Simulation summary

## LaNiO2(O2) (space group P-1, #2)
r2SCAN+U, at 300 K with vibrations results
volume at 300 K with vibrations by r2SCAN+U: 13.02 Å³ per atom

## Bi2CuO4 (space group P4/ncc)
r2SCAN+U, at 300 K with vibrations results
volume at 300 K with vibrations by r2SCAN+U: 15.25 Å³ per atom
observed: volume = 15.04 Å³/atom (diffraction)